First-principles data

rhombohedral ordered In0.5Ga0.5AlSe3 (R3), +2% uniaxial strain along [11-20] by PBE -> elastic strain energy 2.190 meV/atom, uniaxial stress (tension positive) 1.565 GPa
cubic ordered CoAl0.5Ga0.5 (Fm-3m), on the lattice of Co2MnGa by PBEsol -> K_0 211 GPa
monoclinic ordered WSe0.25S1.75 (Cm) by PBE+D3(BJ) -> m_h* (harmonic average over directions) 0.663 m₀
Pd2RuNiGe2 (P-6m2), at 5 GPa by PET-OMat-S (machine-learned potential) -> volume 13.8 Å3/atom
MoWS4 (P-3m1) by PBE -> theoretical electronic band gap 0.77 eV [measured: MoWS4 (alloy, P63/mmc): band gap = 1.4 eV (photoluminescence at ambient conditions)]
L12 Fe3Ni, -0.5% uniaxial strain along [001] by PBE -> electronic DOS in a window of about ±0.2 eV centered on the Fermi energy 1.289 states/eV per atom, mean carrier speed at the Fermi energy 2.784 10⁵ m/s, DOS spin polarization near E_F -2.30 %, largest local magnetic moment (spin contribution) 2.081 Bohr magnetons
MgTiB4 (Pmmm) by PBE -> electronic DOS in a window of about ±0.2 eV centered on the Fermi energy 0.303 states/eV per atom
As2IrCoO6 (P4mm) by rev-vdW-DF2 -> net magnetization 0.18 μB/atom
gamma-WO3, +2.4% shear strain between [010] and [100] by PBEsol (remark: doubtful: the cells may differ in a second way, such as a distortion that only some of them made, so their differences needn't come from the stated change) -> m_h* (harmonic average over directions) 1.874 m₀, elastic strain energy 2.873 meV/atom, shear component of the stress tensor 1.456 GPa
monoclinic ZrVSe4 (Pc) by SCAN -> electronic DOS in a window of about ±0.4 eV centered on the Fermi energy 0.256 states/eV per atom, DOS spin polarization near E_F 66.64 %, largest local magnetic moment (spin contribution) 1.626 Bohr magnetons
trigonal ZrW5N6 (P-31m) by r²SCAN -> electronic DOS in a window of about ±0.4 eV centered on the Fermi energy 0.414 states/eV per atom
Na4SeSO8 (F222), -3.6% uniaxial strain along [100], other dimensions held by r²SCAN+D3(BJ) (remark: doubtful) -> m_h* (harmonic average over directions) 4.011 m₀
tetragonal ordered Cd0.5Hg0.5I2 (P-4m2), -2.25% biaxial strain in the (001) plane, other dimensions held by PBE+D3 -> elastic strain energy 4.914 meV/atom, mean biaxial stress (tension positive) -0.906 GPa
rhombohedral NbSSe (R3m) by LDA -> electronic DOS in a window of about ±0.2 eV centered on the Fermi energy 0.907 states/eV per atom, mean carrier speed at the Fermi energy 2.260 10⁵ m/s
monoclinic ordered MgGe0.5Si0.5N2 (Pc) by PET-OMat-S (machine-learned potential) -> Voigt–Reuss–Hill shear modulus 93.45 GPa, Young's modulus (Voigt–Reuss–Hill average) 233.9 GPa, VRH Poisson's ratio 0.251, polycrystalline longitudinal sound velocity 8.694 km s⁻¹, v_t (polycrystal) 5.011 km s⁻¹, θ_D from the mean sound velocity 734.9 K
Zr2AlC MAX phase (P63/mmc) by LAK -> theoretical electronic band gap 0.00 eV
rhombohedral ZrMoCN (R3m) by PET-OMAD-S (machine-learned potential) -> C44 180.3 GPa, VRH Poisson's ratio 0.264, polycrystalline longitudinal sound velocity 7.509 km s⁻¹, v_t (polycrystal) 4.250 km s⁻¹, θ_D from the mean sound velocity 632.2 K
low cristobalite (SiO2), +1% biaxial strain in the (100) plane by PW91 -> volume 13.8 Å3/atom [measured: unstrained SiO2 (P41212): volume = 14.40 Å³/atom (338 K, diffraction)]
monoclinic HfZr4VN6 (Pm) by r²SCAN -> electronic DOS in a window of about ±0.4 eV centered on the Fermi energy 0.400 states/eV per atom, largest local magnetic moment (spin contribution) 0.039 Bohr magnetons
MgZnAs2O7 (C2) by PBEsol -> m_h* (harmonic average over directions) 3.422 m₀
AlB5P6 (P-62m) by PBE+D3 -> volume 17.1 Å3/atom
monoclinic Nb3ZrCN3 (Pm), -1.2% biaxial strain in the (001) plane by PBE -> theoretical electronic band gap 0.00 eV
orthorhombic Pd5CoSn2 (Pmm2), at 2.5 GPa by PBEsol -> net magnetization 0.21 μB/atom
trigonal CdHg2SeTe2 (P3m1) by PET-OMAD-S+D3(BJ) (machine-learned potential) -> E_f -0.16 eV/atom
rhombohedral Nb3MoS8 (R3m) by LDA -> theoretical electronic band gap 0.00 eV
monoclinic Cs2SnPbCl3Br3 (Pm), at 1.5 GPa by HSE06@PBE -> theoretical electronic band gap 1.72 eV
tetragonal BaTiO3 (P4mm), -1% biaxial strain in the (110) plane by PBEsol -> length of lattice vector a 3.960 Å, cell length c 4.008 Å, crystallographic density D_x 6.162 g/cc, avg. NN distance r_NN 2.096 Å, min. Ba–1NN distance 2.779 Å, distance from barium to the furthest atom in its first coordination sphere 2.856 Å [measured: unstrained BaTiO3 (tetragonal, P4mm): a = 3.98, c = 4.03 Å, density = 6000 kg/m³]
rhombohedral ordered Rb0.5Na0.5O4I (R-3m) by PBE (remark: doubtful) -> m_h* (harmonic average over directions) 4.063 m₀
orthorhombic Pb2SnHgTe4 (Imm2) by MACE-MPA-0 (machine-learned potential) -> E_f -0.29 eV/atom
Pt3Pd4NiSi8 (Pm) by MACE-MPA-0 (machine-learned potential) (remark: without LO-TO splitting) -> highest Γ-point phonon frequency 379 1/cm
orthorhombic FeCo2Sn3 (Cmmm) by MACE-MPA-0 (machine-learned potential) -> lowest optical phonon frequency at Γ (imaginary shown as negative) 70.23 1/cm
ZrTi3O8 (P2) by PBEsol -> min. Zr–1NN distance 2.015 Å, distance from zirconium to the furthest atom in its first coordination sphere 2.194 Å